compound & symmetry & case & theory & volume [A^3/atom] & experimental value \\
\hline
CaTaWC & Cmcm, orthorhombic & - & r2SCAN meta-GGA & 19.7 & - \\
GaRuO3 & P2/c & - & r2SCAN meta-GGA & 10.1 & - \\
Li7O3 & P63/mmc, hexagonal & - & r2SCAN meta-GGA & 10.2 & - \\
Nd2EuVSe6 & Pnn2, orthorhombic & - & r2SCAN meta-GGA & 24.9 & - \\
VNiC & P-3 & - & r2SCAN meta-GGA & 9.9 & - \\
SrSi9 & R-3m, rhombohedral & - & r2SCAN meta-GGA & 21.2 & - \\
Co3ZnC & Pm-3m, cubic & - & DFT (PBEsol) & 10.0 & - \\
NiSb2Te5 & C2/m, monoclinic & - & r2SCAN+rVV10 & 29.0 & - \\
AlRhZrO5 & P21/c, monoclinic & - & r2SCAN meta-GGA & 10.4 & - \\
Nb2Fe & P-3m1, trigonal & - & r2SCAN meta-GGA & 15.8 & - \\
Sr2TaMoO6 & I4/m, tetragonal & - & r2SCAN meta-GGA & 13.0 & - \\
LiSiBO4 & Pc, monoclinic & - & r2SCAN meta-GGA & 9.4 & LiSiBO4 (I-4): volume = 9.29 Å³/atom (diffraction) \\
La5Al5ThZr4O25 & P-1 & no spin & r2SCAN meta-GGA & 11.6 & - \\
GdY3RuCl5 & P1, triclinic & - & r2SCAN+U & 27.2 & - \\
MoNBr2 & Ama2, orthorhombic & - & r2SCAN+U+rVV10 & 23.6 & - \\
MoGe3P5 & P-1 & - & r2SCAN+rVV10 & 18.5 & - \\